{"compound": "MgCdF4", "space_group": "I41md", "method": "GGA-PBEsol", "⟨ε_∞⟩": 2.350, "directionally averaged long-wavelength refractive index": 1.533, "extraordinary minus ordinary refractive index": 0.029}
{"compound": "MgLi2SnTe4", "space_group": "I-4", "method": "PET-OMAD-S (machine-learned potential)", "atomic volume [Å³ per atom]": 32.1}
{"compound": "Rh4Ga3Ge", "space_group": "P4/mmm", "method": "HSE", "atomic volume [Å³ per atom]": 13.6}
{"compound": "Y4Te3S4", "space_group": "C2/m", "system": "under +2.4% shear between [100] and [010]", "method": "r²SCAN", "calculated energy band gap [eV]": 1.72}
{"compound": "MgGeN2", "space_group": "I-42d", "system": "P = 6 GPa", "method": "HSE", "calculated energy band gap [eV]": 4.24, "observed": "MgGeN2 (Pna21): band gap = 4.28 eV (film, optical transmittance)"}
{"compound": "stannite Cu2CdSiTe4", "space_group": "I-42m", "system": "+1.5% biaxial (001) strain at constant perpendicular cell length", "method": "optB88-vdW", "calculated energy band gap [eV]": 0.26}
{"compound": "MgHfN2", "space_group": "R-3m", "method": "HSE", "calculated direct band gap [eV]": 3.482}
{"compound": "V3Zn6Al2Ga", "space_group": "C2/m", "system": "P = 2 GPa", "method": "PET-OMAD-S (machine-learned potential)", "atomic volume [Å³ per atom]": 13.4}
{"compound": "ZnTe", "space_group": "P6_422", "system": "under +6.75% shear between [0001] and [1-100]", "method": "GGA-PBEsol", "softest optical mode frequency at q = 0 (negative if unstable) [cm^-1]": 41.92}
{"compound": "Ni3In2Sn", "space_group": "P6/mmm", "method": "SevenNet-0 (machine-learned potential)", "B_0 [GPa]": 113}
{"compound": "WNb2Al", "space_group": "P4/mmm", "method": "r²SCAN", "electrical resistivity at 300 K [μΩ·cm]": 33.6}
{"compound": "Cd3Hg3Se2Te2S2", "space_group": "Cm", "method": "HSE", "remark": "doubtful: it includes the strain energy of another functional's geometry", "E_mix (ref. Cd3Hg3Se2Te4 and Cd3Hg3Se2S4, both Cm) [meV/atom]": 14.05}
{"compound": "CsTlO2", "space_group": "R-3m", "system": "under biaxial strain of -1.5% in the (0001) plane", "method": "GGA-PBEsol", "energy difference ΔE with respect to the unstrained lattice [meV/atom]": 4.837, "average in-plane normal stress (+ tensile, − compressive) [GPa]": -2.732}
{"compound": "CuRuCo4Ni4", "space_group": "P2/m", "method": "r²SCAN", "atomic volume [Å³ per atom]": 11.1}
{"compound": "Sc3Pd2Cu", "space_group": "P4/mmm", "method": "r²SCAN", "electrical resistivity at 300 K [μΩ·cm]": 15.6}
{"compound": "ZnRuGa", "space_group": "Pmmm", "method": "r²SCAN", "ρ [g/cc]": 7.854, "nearest-neighbor distance averaged over all atoms [Å]": 2.522, "lattice parameter a [Å]": 2.820, "cell parameter along the b axis [Å]": 4.125, "lattice parameter c [Å]": 4.292, "average of the 10 shortest interatomic distances from the Zn site [Å]": 2.782}
{"compound": "NbIrGe", "space_group": "P-6m2", "method": "GGA-PBEsol", "product of resistivity and electron mean free path, averaged over directions [10⁻¹⁶ Ω m²]": 20.95, "in-plane ρ_0 × λ (⊥ c) [10⁻¹⁶ Ω m²]": 20.06, "ρλ along the c-axis [10⁻¹⁶ Ω m²]": 22.99, "Poisson's ratio ν_H in the Hill approximation": 0.310, "longitudinal sound velocity v_l (polycrystalline) [km s⁻¹]": 5.440, "transverse elastic wave velocity in the polycrystal [km s⁻¹]": 2.854}
{"compound": "PbGaAlSe4", "space_group": "P4/nbm", "system": "on the lattice of PbGaAlS4", "method": "B3LYP", "softest optical mode frequency at q = 0 (negative if unstable) [cm^-1]": 21.53}
{"compound": "Ca2IrInN", "space_group": "P4/mmm", "method": "HSE", "calculated energy band gap [eV]": 0.00}
{"compound": "ZrTaGa4Al6", "space_group": "I-42m", "method": "mBEEF", "remark": "doubtful: the cell isn't fully relaxed", "atomic volume [Å³ per atom]": 17.1}
{"compound": "FrNiH", "space_group": "Cmcm", "method": "DFT-LDA", "calculated energy band gap [eV]": 0.00}
{"compound": "NaO2Cl", "space_group": "C2/c", "system": "uniaxial strain ε = +0.5% along [001]", "method": "GGA-PBEsol", "energy difference ΔE with respect to the unstrained lattice [meV/atom]": 0.053, "uniaxial stress σ (positive in tension) [GPa]": 0.225}
{"compound": "CaNi2InZn2", "space_group": "P-3m1", "method": "PBEsol+DMFT", "largest persistent d-electron local moment in the paramagnet [μB]": 0.041, "instantaneous d-shell moment (maximum over sites) [μB]": 0.907, "quasi-particle mass in units of the bare band mass": 1.177}
{"compound": "NaMg2AlS4", "space_group": "I-42m", "system": "+2.4% biaxial strain in the (100) plane", "method": "GGA-PBEsol", "atomic volume [Å³ per atom]": 22.9}
{"compound": "AlBN2", "space_group": "Cm", "system": "under biaxial strain of -0.5% in the (010) plane", "method": "r²SCAN+rVV10", "calculated energy band gap [eV]": 2.83}
{"compound": "SrCuBr4", "space_group": "I4/mcm", "method": "SCAN", "highest spin moment of any atom [μB]": 0.501}
{"compound": "RaP2O6", "space_group": "P-31m", "method": "r²SCAN", "calculated energy band gap [eV]": 4.85}
{"compound": "GaAl2As2Sb", "space_group": "I-4m2", "method": "r²SCAN", "atomic volume [Å³ per atom]": 25.0}
{"compound": "CsClF6", "space_group": "R-3", "system": "under biaxial strain of -0.8% in the (0001) plane", "method": "optB88-vdW", "energy difference ΔE with respect to the unstrained lattice [meV/atom]": 0.817, "average in-plane normal stress (+ tensile, − compressive) [GPa]": -0.444}
{"compound": "PtN2O2", "space_group": "R-3m", "system": "P = 2 GPa", "method": "rVV10", "softest optical mode frequency at q = 0 (negative if unstable) [cm^-1]": 83.08}
{"compound": "ZnCd3S2Te2", "space_group": "Cm", "method": "r²SCAN", "softest optical mode frequency at q = 0 (negative if unstable) [cm^-1]": 30.63}
{"compound": "ZrSeS", "space_group": "Cm", "method": "SCAN+rVV10", "atomic volume [Å³ per atom]": 24.8}